Computed values

[r²SCAN+U+rVV10] Cu3SiO4 (space group I-42m, No. 121): atomic volume = 10.9 Å³/atom
[r²SCAN] YWC2 (space group Pnma, No. 62): atomic volume = 13.0 Å³/atom
[r²SCAN] Sc2MoO6 (space group P42/mnm, No. 136): atomic volume = 11.7 Å³/atom
[r²SCAN+rVV10] LaNiSn3 (space group Cmmm): atomic volume = 24.0 Å³/atom
[r²SCAN] Hf4CN3 (space group R-3m, No. 166): atomic volume = 11.8 Å³/atom
[r²SCAN+U] Fe2TiO5 (space group Cmcm): atomic volume = 11.5 Å³/atom; vs measured: volume = 11.32 Å³/atom (diffraction)
[r²SCAN] Ba3N2 (space group R-3c, No. 167): atomic volume = 26.5 Å³/atom
[r²SCAN] ZnBeO2 (space group I-42d): atomic volume = 9.0 Å³/atom
[r²SCAN] YHf3N4 (space group Cmmm, No. 65): atomic volume = 12.2 Å³/atom
[r²SCAN] Ti6Al2N (space group I4/mmm): atomic volume = 15.1 Å³/atom
[rev-vdW-DF2] Ge2AsS2 (space group C2/m, No. 12): atomic volume = 24.0 Å³/atom
[r²SCAN] Pt2CuIn (space group P4/mmm, No. 123): atomic volume = 15.4 Å³/atom
[r²SCAN+rVV10] NiAuSn (space group Pnma): atomic volume = 17.4 Å³/atom
[r²SCAN] FeCu (space group P4/mmm, No. 123): atomic volume = 11.8 Å³/atom
[r²SCAN] MgGeN2 (space group I-42d, No. 122): atomic volume = 11.7 Å³/atom
[r²SCAN] Li2MgSnS4 (space group I-4, No. 82): atomic volume = 22.3 Å³/atom
[r²SCAN] Sr4Ru2O9 (space group P321, No. 150): atomic volume = 14.5 Å³/atom
[PBEsol] Ta4AlC3 (space group P63/mmc, No. 194): atomic volume = 12.6 Å³/atom; vs measured: volume = 12.64 Å³/atom (293 K, diffraction)
[r²SCAN+rVV10] Au2SnSeS2 (space group Cmc21, No. 36): atomic volume = 25.6 Å³/atom
[r²SCAN] olivine Mn2GeS4: atomic volume = 20.2 Å³/atom; vs measured: volume = 20.55 Å³/atom (diffraction)
[r²SCAN] YAu (space group Cmcm, No. 63): atomic volume = 23.8 Å³/atom; vs measured: YAu (Pm-3m): volume = 22.54 Å³/atom (diffraction)
[r²SCAN] Pd5Se4 (space group P21/c, No. 14): atomic volume = 18.8 Å³/atom
[r²SCAN+U+rVV10] AgCoF6 (space group P-1, No. 2): atomic volume = 12.5 Å³/atom
[r²SCAN+U] Bi2CoMnO6 (space group C2/c): atomic volume = 11.9 Å³/atom
[r²SCAN] Cu3BS4 (space group I-42m): atomic volume = 15.7 Å³/atom
[r²SCAN+rVV10] LaAsP4 (space group P21/m): atomic volume = 22.7 Å³/atom
[r²SCAN+U] CrTi2F9 (space group C2, No. 5): atomic volume = 14.8 Å³/atom
[r²SCAN+rVV10] Li2AgBi (space group F-43m, No. 216): atomic volume = 19.3 Å³/atom; vs measured: volume = 19.10 Å³/atom (diffraction)
[r²SCAN] Na2LiAlH6 (space group Fm-3m): atomic volume = 9.7 Å³/atom
[r²SCAN] Ti5VIr6 (space group Immm): atomic volume = 14.7 Å³/atom
[r²SCAN] Ni2GaGe3 (space group P-4m2, No. 115): atomic volume = 15.0 Å³/atom
[r²SCAN] Rh2AgZn3 (space group P4/mmm, No. 123): atomic volume = 14.0 Å³/atom